Calculated properties

Pb<sub>3</sub>Ge<sub>5</sub> (space group No. 6); PET-OMAD-S (machine-learned potential) (remark: without LO-TO splitting); highest zone-center phonon frequency: 251 cm⁻¹
ordered GaTe<sub>0.5</sub>Se<sub>0.5</sub> (space group No. 164), biaxial ε<sub>∥</sub> = +3.6%, (0001) plane; PBE+D3(BJ) (remark: without LO-TO splitting); highest zone-center phonon frequency: 279 cm⁻¹
ω-Nb (space group P6/mmm); PET-OMat-S (machine-learned potential) (remark: without LO-TO splitting); highest zone-center phonon frequency: 187 cm⁻¹
ScCuSTe (space group No. 25), uniaxially strained by -1% along [001]; DFT (PBEsol) (remark: without LO-TO splitting); highest zone-center phonon frequency: 397 cm⁻¹
HgPbSe<sub>2</sub> (space group No. 123), using the HgPbS<sub>2</sub> cell parameters; DFT (PBEsol) (remark: without LO-TO splitting); highest zone-center phonon frequency: 169 cm⁻¹
FeGa<sub>2</sub> (space group No. 123), using the FeSi<sub>2</sub> cell parameters; MACE-MPA-0 (machine-learned potential) (remark: without LO-TO splitting); highest zone-center phonon frequency: 336 cm⁻¹
ordered Ge<sub>0.75</sub>Sn<sub>0.25</sub> (space group No. 164), biaxial ε<sub>∥</sub> = +0.8%, (0001) plane; DFT (PBE) (remark: without LO-TO splitting); highest zone-center phonon frequency: 247 cm⁻¹
sodium octafluoroprotactinate(V) (space group No. 139); DFT (PBEsol) (remark: without LO-TO splitting); highest zone-center phonon frequency: 533 cm⁻¹
La<sub>2</sub>LuScO<sub>6</sub> (space group No. 187), using the Y<sub>2</sub>LuScO<sub>6</sub> cell parameters; DFT (PBEsol) (remark: without LO-TO splitting); highest zone-center phonon frequency: 705 cm⁻¹
ordered Hg<sub>0.5</sub>Zn<sub>0.5</sub>S (space group No. 186), uniaxially strained by +1.6% along [11-20]; DFT (PBEsol) (remark: without LO-TO splitting); highest zone-center phonon frequency: 327 cm⁻¹
wurtzite beryllium telluride (space group No. 186); DFT (PBEsol) (remark: without LO-TO splitting); highest zone-center phonon frequency: 511 cm⁻¹ [experiment: BeTe (F-43m): highest zone-centre phonon 461 cm⁻¹ (film, Raman scattering)]
Sn<sub>2</sub>Ge<sub>5</sub>Se<sub>7</sub> (space group No. 12); SevenNet-l3i5 (machine-learned potential) (remark: without LO-TO splitting); highest zone-center phonon frequency: 172 cm⁻¹
Sc2RuFeO6 (space group C2/m); SevenNet-l3i5 (machine-learned potential) (remark: without LO-TO splitting); highest zone-center phonon frequency: 712 cm⁻¹
In3GaAs4 (space group P-43m); DFT-LDA (remark: doubtful; without LO-TO splitting); highest zone-center phonon frequency: 230 cm⁻¹
AsSbSeTe<sub>2</sub>, two-dimensional (2D) nanosheet; PET-OMat-S (machine-learned potential) (remark: without LO-TO splitting); highest zone-center phonon frequency: 190 cm⁻¹
Sc2Ga2YN5 (space group I-4m2); SevenNet-l3i5 (machine-learned potential) (remark: without LO-TO splitting); highest zone-center phonon frequency: 664 cm⁻¹
SnGe (space group Pmma), +0.75% shear strain between [100] and [010]; PET-OMAD-S (machine-learned potential) (remark: without LO-TO splitting); highest zone-center phonon frequency: 233 cm⁻¹
ordered Hf<sub>0.5</sub>Ti<sub>0.5</sub>S<sub>2</sub> (space group No. 115); DFT (PBE) (remark: without LO-TO splitting); highest zone-center phonon frequency: 375 cm⁻¹
lithium iodide (space group No. 194); RPBE+D3 (remark: without LO-TO splitting); highest zone-center phonon frequency: 330 cm⁻¹ [experiment: LiI (Fm-3m): highest zone-centre phonon 144 cm⁻¹ (film, far-infrared transmission)]
AsTaBr<sub>8</sub> (space group No. 10); PBE+D3(BJ) (remark: without LO-TO splitting); highest zone-center phonon frequency: 247 cm⁻¹
BaPd<sub>2</sub>CS (space group No. 99); PET-MAD-S 1.6 (machine-learned potential) (remark: without LO-TO splitting); highest zone-center phonon frequency: 409 cm⁻¹
CoAg2Al (space group P3m1); PET-OMat-S (machine-learned potential) (remark: without LO-TO splitting); highest zone-center phonon frequency: 314 cm⁻¹
Li<sub>4</sub>PCl (space group No. 166), -4.5% (0001) biaxial strain, out-of-plane dimension fixed; DFT (PBEsol) (remark: without LO-TO splitting); highest zone-center phonon frequency: 535 cm⁻¹
Sc<sub>2</sub>LuAlO<sub>6</sub> (space group No. 187); DFT (PBEsol) (remark: without LO-TO splitting); highest zone-center phonon frequency: 795 cm⁻¹